First-principles data

In the lab, Sc2Si2O7 (C2/m) shows a volume of 11.47 Å³/atom (diffraction).
Task: estimate the rigid-ion Morse (force field) result for thortveitite (Sc2Si2O7) in C2/m.
Answer: volume per atom 12 A^3/atom

Q: What does r2SCANh give for BaNiCl6 in R-3m?
A: The volume per atom is 24 A^3/atom.

Q: What does DFT-PBEsol give for Mg$_{5}$ScPd$_{3}$Zn$_{3}$ in #44?
A: The volume per atom is 17 A^3/atom.

Q: What does PET-MAD-S 1.6 (machine-learned potential) give for Al$_{3}$BN$_{2}$As$_{2}$ in #8?
A: The volume per atom is 14 A^3/atom.

Task: estimate the DFT (r2SCAN) result for GeNb2GaSb2 in P-4m2.
Answer: volume per atom 19 A^3/atom

Q: What does SevenNet-l3i5+D3(BJ) (machine-learned potential) give for MgCdZnO3 in R3m?
A: The volume per atom is 13 A^3/atom.

Task: estimate the PET-OMAD-S (machine-learned potential) result for Pb2SeTe in R-3m.
Answer: volume per atom 31 A^3/atom

Task: estimate the GAM result for CrAuSe$_{4}$ in #10.
Answer: volume per atom 25 A^3/atom

Task: estimate the DFT (r2SCAN) result for YLu2ScO6 in P1.
Answer: volume per atom 14 A^3/atom

Task: estimate the optB86b-vdW result for SrMg$_{2}$H$_{6}$ in #123 (under 4 GPa).
Answer: volume per atom 12 A^3/atom

Task: estimate the DFT-PBEsol result for SnSi$_{5}$Ge$_{4}$ in #44.
Answer: volume per atom 22 A^3/atom

Q: What does DFT-PBEsol give for HfSn$_{2}$PtS$_{8}$ in #12 ((100)-plane biaxial strain: -3%)?
A: The volume per atom is 21 A^3/atom.

Task: estimate the SCAN+rVV10 result for K$_{2}$C$_{4}$N$_{4}$IBr in #12.
Answer: volume per atom 23 A^3/atom

Task: estimate the DFT-PBEsol result for V$_{2}$Pd$_{5}$Pt in #139 (remark: not the ground state).
Answer: volume per atom 14 A^3/atom

Q: What does HSE06+D3(BJ) give for V2Se in P4/nmm?
A: The volume per atom is 14 A^3/atom.

Q: What does HISS give for HfS in #109 ((001)-plane biaxial strain: -2%)?
A: The volume per atom is 16 A^3/atom.

Task: estimate the r2SCAN+SOC result for Mg$_{3}$HgS$_{3}$Te in #25.
Answer: volume per atom 26 A^3/atom

Q: What does PET-OMat-S (machine-learned potential) give for InGa$_{3}$N$_{3}$As in #8 ((010)-plane biaxial strain: +1%)?
A: The volume per atom is 15 A^3/atom.

When AgI (P6mm) is measured, the volume is 34.45 Å³/atom (diffraction).
Task: estimate the PBEsol+D3(BJ) result for AgI in #164.
Answer: volume per atom 29 A^3/atom

Q: What does DFT-PBEsol give for LiAg$_{4}$Br$_{5}$ in #87?
A: The volume per atom is 22 A^3/atom.

Q: What does HSE12 give for CoPt2Ni in P2/m (-1.2% biaxial strain in the (001) plane)?
A: The volume per atom is 14 A^3/atom.

Task: estimate the rev-vdW-DF2 result for Cs$_{2}$ZrBr$_{5}$I in #107.
Answer: volume per atom 37 A^3/atom

Task: estimate the r2SCAN+D3(BJ) result for NaLiSc$_{2}$Te$_{4}$ in #82.
Answer: volume per atom 35 A^3/atom

Task: estimate the AM05 result for Ti$_{3}$Co in #71.
Answer: volume per atom 14 A^3/atom

Q: What does hybrid DFT (HSE06) give for AgCu$_{2}$SbTe$_{4}$ in #121 (under 6 GPa)?
A: The volume per atom is 27 A^3/atom.

Q: What does MS1 give for Sn$_{3}$S in #167?
A: The volume per atom is 26 A^3/atom.

Q: What does DFT (LDA) give for YbNi$_{4}$Au in #216 (remark: doubtful)?
A: The volume per atom is 13 A^3/atom.

Task: estimate the hybrid DFT (HSE06) result for BaCaNi2Si2 in P4mm.
Answer: volume per atom 23 A^3/atom

Task: estimate the MACE-MPA-0 (machine-learned potential) result for Pb$_{3}$Sn$_{2}$Se$_{2}$Te$_{3}$ in #160.
Answer: volume per atom 32 A^3/atom

In the lab, unstrained CdSe (P63mc) shows a volume of 28.05 Å³/atom (diffraction).
Task: estimate the DFT (r2SCAN) result for zinc-blende CdSe in F-43m (-0.8% uniaxial strain along [111]).
Answer: volume per atom 29 A^3/atom

Task: estimate the DFT-PBEsol result for ordered PbS0.25Se0.25Te0.5 in R3m (at 3 GPa).
Answer: volume per atom 28 A^3/atom

Q: What does MACE-MPA-0 (machine-learned potential) give for La$_{4}$SnSe$_{3}$ in #139 (+0.8% axial strain in the [100] direction)?
A: The volume per atom is 30 A^3/atom.